Simulation summary

HSE06 predicts that hexagonal V₃MoCo₃Al (No. 187) has a D(E) averaged from about 0.2 eV below to about 0.2 eV above E_F of 0.586 states/eV per atom.
DD-PBE0 gives rhombohedral PbTaNbV₂O₁₁ (No. 160) a calculated band-gap energy of 4.11 eV.
r²SCAN gives Sb7O5F11 (C2) (remark: doubtful) a harmonic mean of the directional hole effective masses of 3.491 m_e.
DD-r2SCANH gives monoclinic ZnV₂O₆ (No. 5) (ε_[100] = -1%, uniaxial) a calculated band-gap energy of 4.74 eV. Experimentally, ZnV2O6 (C2) has an optical gap of 2.09 eV (from a Tauc plot for an indirect gap, at an unstated temperature, by diffuse reflectance, on a powder).
HSE06 gives tetragonal CsRb₃Pd₂H₈ (No. 81) (external pressure of 1 GPa) a calculated minimum direct energy gap of 4.296 eV.
r2SCAN+SOC gives Ti6C (P-31m) (on the lattice of Hf6C) a D(E) averaged from about 0.2 eV below to about 0.2 eV above E_F of 0.956 states/eV per atom.
mBJ gives CsRbK2Ca4Sb4 (I4mm) a calculated band-gap energy of 2.18 eV.
r²SCAN predicts that an atomically thin sheet of WMoO₆ (+2% in-plane biaxial strain) (remark: doubtful) has a valence band maximum below the vacuum level of 9.27 eV.
r²SCAN gives tetragonal CuAl₆ (No. 139) a D(E) averaged from about 0.2 eV below to about 0.2 eV above E_F of 0.335 states/eV per atom.
HSE06 gives orthorhombic Fe₂Co₂Pd₄As₃P (No. 42) (+2.4% shear, axes [010] and [001]) a calculated band-gap energy of 0.00 eV.
SevenNet-0 (machine-learned potential) predicts that TaNb4CrC3 (Cm) has a lowest ω_opt(Γ) (< 0 if imaginary) of 110.7 cm-1.
LDA gives orthorhombic Co₂Pt (No. 63) (ε_[100] = -3.6%, uniaxial) a D(E) averaged from about 0.2 eV below to about 0.2 eV above E_F of 0.809 states/eV per atom, a spin polarisation near the Fermi level of -55.16 %, a maximum local spin moment of 1.706 Bohr magnetons, an orbital magnetic moment of the most magnetic element of 0.046 Bohr magnetons, a strain energy of 13.17 meV atom⁻¹ and a σ (uniaxial, tension positive) of -10.48 GPa.
G0W0+BSE predicts that rhombohedral Al₂PAs (No. 160) ((101̄0) plane strained biaxially by -0.8%) has a n(589 nm) with excitonic effects of 3.173.
AM05 gives InN (P42/mnm) (-1.5% biaxial strain in the (001) plane) a strain energy of 3.991 meV atom⁻¹ and an average in-plane normal stress (+ tensile, − compressive) of -2.429 GPa.
vdW-DF-C09 gives tetragonal ScAu₆Zn (No. 123) (remark: doubtful: it includes the strain energy of another functional's geometry) an enthalpy of formation of -0.33 eV/atom.
r²SCAN gives hexagonal Pd₃Ga (No. 194) a D(E) averaged from about 0.2 eV below to about 0.2 eV above E_F of 0.787 states/eV per atom.
DD-RSH-CAM predicts that orthorhombic CdZrO₃ (No. 62) (external pressure of 10 GPa) has a calculated minimum direct energy gap of 5.307 eV.
HSE06 predicts that tetragonal HfTi₃P₂ (No. 107) has a compression modulus of 167 GPa.
PBEsol gives triclinic Pd₁₀SeS₇ (No. 1) (uniaxial strain ∥ [010]: +2%, transverse dimensions constant) a D(E) averaged from about 0.4 eV below to about 0.4 eV above E_F of 0.441 states/eV per atom, a strain energy of 4.112 meV atom⁻¹ and a σ (uniaxial, tension positive) of 3.872 GPa.
PBEsol gives tetragonal Co₂FeNi₃ (No. 123) a D(E) averaged from about 0.2 eV below to about 0.2 eV above E_F of 1.024 states/eV per atom, a spin polarisation near the Fermi level of -65.74 %, a maximum local spin moment of 2.487 Bohr magnetons, an orbital magnetic moment of the most magnetic element of 0.053 Bohr magnetons, a G_H of 113.1 GPa and an isotropic Young's modulus in the Voigt–Reuss–Hill (VRH) scheme of 291.0 GPa.
LDA predicts that α-Ta ((111) plane strained biaxially by +0.5%) has a mean atomic volume of 17.3 Å³/atom. Experimentally, unstrained Ta (Im-3m) has a volume of 18.01 Å³/atom (diffraction).
HSE06 gives Rb3NiH6 (Fm-3m) a calculated band-gap energy of 0.00 eV.
r2SCAN+D3(BJ) gives tetragonal HgBr (No. 139) a mean atomic volume of 30.4 Å³/atom. Measurements on HgBr (I4/mmm) find a volume of 30.00 Å³/atom (diffraction).
r2SCAN+rVV10 predicts that tetragonal Au₅In (No. 123) (remark: doubtful: it includes the strain energy of another functional's geometry) has an E − E(R32) of 27.16 meV atom⁻¹.